Calculated properties

Crystal; Symmetry; System; Theory; Remark; ω_max(Γ) [cm-1]; experiment
tetragonal La2AuCu; P4/mmm; -; PBEsol; without LO-TO splitting; 108; -
orthorhombic MgHg2SSe2; Cmc2_1; -; r2SCAN; without LO-TO splitting; 351; -
tetragonal ordered PbS0.5Se0.5; I4_1/amd; at 2 GPa; PBEsol; without LO-TO splitting; 189; -
2H-SnS2; P-3m1; +0.75% shear strain between [1-100] and [0001]; PET-MAD-S 1.6+D3(BJ) (machine-learned potential); without LO-TO splitting; 354; unstrained SnS2 (P-3m1): highest zone-centre phonon 339 cm⁻¹ (single crystal, room-temperature far-infrared reflectivity)
trigonal Cd6S3Se2Te; P3m1; -; Stillinger-Weber (force field); without LO-TO splitting; 364; -
rhombohedral Cd2Zn3S2Te3; R3m; +0.8% (0001) biaxial strain; r2SCAN; without LO-TO splitting; 311; -
hexagonal tungsten; P6/mmm; -; GFN1-xTB (tight binding); without LO-TO splitting; 200; -
CuCN; R3m; on the lattice of AgCN; LDA; "doubtful: it relaxed to a cell whose proportions differ from the given one's by over 8%; without LO-TO splitting"; 1996; -
orthorhombic Cu2ZnSiSe2Te2; Fmm2; -; PBEsol; without LO-TO splitting; 366; -
NiAs-type MgSe; P63/mmc; -; PBEsol; without LO-TO splitting; 368; -
hexagonal ReMo3Se8; P-6m2; -; GFN1-xTB (tight binding); "doubtful: it relaxed to a cell whose proportions differ from the given one's by over 8%; without LO-TO splitting"; 291; -
trigonal InGaPSb; P3m1; strained +2.25% in shear between [0001] and [1-100]; MACE-MPA-0 (machine-learned potential); without LO-TO splitting; 316; -